First-principles data

Cd6S3Se2Te (P31m), +3% uniaxial strain parallel to [1-100] by PBE0@PBE -> calculated electronic band gap 1.94 eV
B32 lithium aluminide by rSCAN -> calculated electronic band gap 0.00 eV; vs lab value: band gap 0 eV (NaTl type, metallic, no gap)
Mg2Pb3Se5 (I4/mmm), +1.6% uniaxial strain along [100] by PBE -> calculated electronic band gap 0.60 eV
ZrTiSe4 (P2/m), (100) biaxial strain, ε = +0.75% by PBEsol -> calculated electronic band gap 0.00 eV
Ni5AuSn2 (Amm2), -1.5% uniaxial strain along [010] by PBEsol+SOC -> calculated electronic band gap 0.00 eV
Ta3Pt3Ge2Si (P-6) by PBE -> calculated electronic band gap 0.00 eV
LaYH6O6 (P-6), (0001) biaxial strain, ε = +1.2% by HSE06@PBE -> calculated electronic band gap 5.48 eV
ceria (cerium dioxide) (Fm-3m), applied [110]–[001] shear of +3% by RPBE -> calculated electronic band gap 1.78 eV; vs lab value: unstrained CeO2 (fluorite, Fm-3m): band gap 3.23 eV (diffuse reflectance)
ZnO, sheet, +1.5% biaxial strain in its plane by LDA (VWN) -> calculated electronic band gap 0.70 eV
HgInAlTe4 (I-4) by PBE+D3 -> calculated electronic band gap 1.18 eV
tantala (Pmm2), +2% equibiaxial strain in (001), other strain components zero by PBE0@PBE -> calculated electronic band gap 4.33 eV; vs lab value: unstrained Ta2O5 (phase not stated): band gap 3.9 eV
α-gallium arsenate (P3_121) by PBE0@PBE -> calculated electronic band gap 5.68 eV